DFT results

Q: What does HSE give for monoclinic SrCO3 (strontium carbonate) (#12)?
A: The theoretical E_g (direct) is 6.206 eV.

Task: estimate the r²SCAN result for orthorhombic Pb3ZrHf2 (#65).
Answer: frequency of the lowest Γ-point optical mode (negative values denote imaginary frequencies) 48.52 cm^-1

Q: What does GGA-PBEsol give for tetragonal TaHfSi2 (#123) (remark: without LO-TO splitting)?
A: The maximum zone-center phonon frequency (no LO-TO splitting) is 327 cm^-1.

Q: What does HSE give for trigonal MoW4Ta (#164) (remark: without LO-TO splitting)?
A: The maximum zone-center phonon frequency (no LO-TO splitting) is 253 cm^-1.

Task: estimate the EAM (force field) result for tetragonal AgAuTi4 (#123) (remark: doubtful: it relaxed to a cell whose proportions differ from the given one's by over 8%).
Answer: frequency of the lowest Γ-point optical mode (negative values denote imaginary frequencies) 52.30 cm^-1

Q: What does HSE give for tetragonal CuNi2Ti (#123)?
A: The electronic density of states near the Fermi level (within about 0.2 eV) is 0.255 states/eV per atom and the average Fermi velocity is 6.404 10⁵ m/s.

Task: estimate the GLLB-SC result for delafossite silver gallate (#166) (at 10 GPa).
Answer: theoretical E_g (direct) 3.041 eV
In the lab, AgGaO2 (β, cristobalite structure, Pna21) at ambient pressure shows a band gap of 2.18 eV.

Task: estimate the DFT-LDA result for tetragonal HgAg2GeTe4 (#121) (remark: doubtful: it includes the strain energy of another functional's geometry).
Answer: formation enthalpy -0.03 eV atom⁻¹

Task: estimate the GGA-PBEsol result for MgZn2C3N6 (C2/m).
Answer: average high-frequency dielectric constant 4.439 and polarization-averaged long-wavelength refractive index 2.107

Task: estimate the HSE result for monoclinic Rb4HFBr2 (#10).
Answer: frequency of the lowest Γ-point optical mode (negative values denote imaginary frequencies) 38.31 cm^-1

Q: What does DD-r²SCANH give for BaZrO3 (R-3)?
A: The theoretical band gap E_g is 6.95 eV.
When BaZrO3 (Pm-3m) is measured, the band gap is 4.93 eV (powder, diffuse reflectance).

Task: estimate the HSE result for Ag2CdGeCl6 (R3).
Answer: theoretical E_g (direct) 3.886 eV

Task: estimate the GAM result for triclinic Pt2Te2ClF3 (#1) (remark: doubtful).
Answer: electron effective mass 0.63 m_0

Task: estimate the DFT-LDA result for Ni3Sn4 (C2/m) (+3.6% shear strain between [010] and [100]).
Answer: frequency of the lowest Γ-point optical mode (negative values denote imaginary frequencies) 98.86 cm^-1

Q: What does r²SCAN+D3(BJ) give for 1T-tantalum(IV) selenide (uniaxial strain ∥ [11-20]: -0.8%)?
A: The unit cell dimension a is 3.479 Å, the lattice parameter c is 6.289 Å, the ρ is 8.577 g/cm3, the mean nearest-neighbor separation is 2.587 Å, the shortest Ta nearest-neighbour distance is 2.587 Å and the largest Ta–ligand distance in the first coordination shell is 2.591 Å.
In the lab, unstrained TaSe2 (1T, P-3m1) shows a = 3.477, c = 6.272 Å and a density of 8.569 g/cm³.

Task: estimate the HSE result for CsCl-type InRh (#221) (ε_biax = +0.8% in the (110) plane).
Answer: electronic density of states near the Fermi level (within about 0.2 eV) 0.424 states/eV per atom, average Fermi velocity 5.180 10⁵ m/s, energy difference ΔE with respect to the unstrained lattice 1.708 meV/atom and avg. in-plane stress (+ = tension) 1.823 GPa

Q: What does GGA-PBEsol give for orthorhombic SbAlNP (#17)?
A: The frequency of the lowest Γ-point optical mode (negative values denote imaginary frequencies) is -159.4 cm^-1.

Task: estimate the GGA-PBEsol result for tetragonal In2Ti6C (#123).
Answer: electronic density of states near the Fermi level (within about 0.2 eV) 1.146 states/eV per atom, VRH shear modulus G 75.44 GPa, Young's modulus (Voigt–Reuss–Hill average) 190.7 GPa, elastic stiffness c11 241.0 GPa, elastic stiffness c12 85.07 GPa and elastic stiffness c13 96.56 GPa

Task: estimate the OFR2 result for hexagonal NiCo2Mo3 (#187).
Answer: average volume per atom 12.9 Å3/atom

Task: estimate the GGA-PBEsol result for tetragonal PdVTi2 (#131).
Answer: average volume per atom 14.8 Å3/atom

Q: What does r²SCAN give for orthorhombic Mn2GeSe4 (#65) (remark: not the ground state; without LO-TO splitting)?
A: The maximum zone-center phonon frequency (no LO-TO splitting) is 249 cm^-1.

Task: estimate the r²SCAN result for orthorhombic Zn3Mg2S5 (#44).
Answer: average volume per atom 20.8 Å3/atom

Q: What does r²SCAN+rVV10 give for trigonal Zr3S4Te2 (#164) (ε_biax = -1% in the (0001) plane)?
A: The strain perpendicular to the (0001) plane is 0.501 %.

Task: estimate the LDA (VWN) result for TiRh3 (Pm-3m) (+3% uniaxial strain along [111], other dimensions held).
Answer: electronic density of states near the Fermi level (within about 0.2 eV) 0.986 states/eV per atom and average Fermi velocity 3.855 10⁵ m/s

Task: estimate the GGA-PBEsol result for YNbO4 (I41/amd) (+4.5% shear strain between [100] and [001]).
Answer: energy difference ΔE with respect to the unstrained lattice 2.744 meV/atom and shearing stress (τ) 1.342 GPa

Q: What does HSE give for cubic CuMoNbZr (#216) (cell parameters taken from ZrNbMoIr)?
A: The electronic density of states near the Fermi level (within about 0.2 eV) is 0.736 states/eV per atom and the average Fermi velocity is 4.412 10⁵ m/s.

Q: What does SG4 give for rhombohedral Sn5SSe3Te (#160) (uniaxial strain ∥ [0001]: +1.5%) (remark: without LO-TO splitting)?
A: The maximum zone-center phonon frequency (no LO-TO splitting) is 199 cm^-1.

Task: estimate the PET-OMat-S (machine-learned potential) result for trigonal ZnBe2As2 (#156).
Answer: average volume per atom 17.8 Å3/atom

Task: estimate the GGA-PBEsol result for SrLaGa2 (Amm2) (remark: without LO-TO splitting).
Answer: maximum zone-center phonon frequency (no LO-TO splitting) 184 cm^-1

Task: estimate the r²SCAN+D3(BJ)-ATM result for monoclinic Ga2Al2GeO8 (#12).
Answer: average high-frequency dielectric constant 3.298 and polarization-averaged long-wavelength refractive index 1.816

Task: estimate the PET-OMAD-S+D3(BJ) (machine-learned potential) result for tetragonal Al2BAs3 (#119) (ε_biax = +1.5% in the (001) plane).
Answer: energy difference ΔE with respect to the unstrained lattice 3.467 meV/atom and avg. in-plane stress (+ = tension) 1.893 GPa

Q: What does MVS give for cubic In3AlTe4 (#221)?
A: The theoretical band gap E_g is 0.00 eV.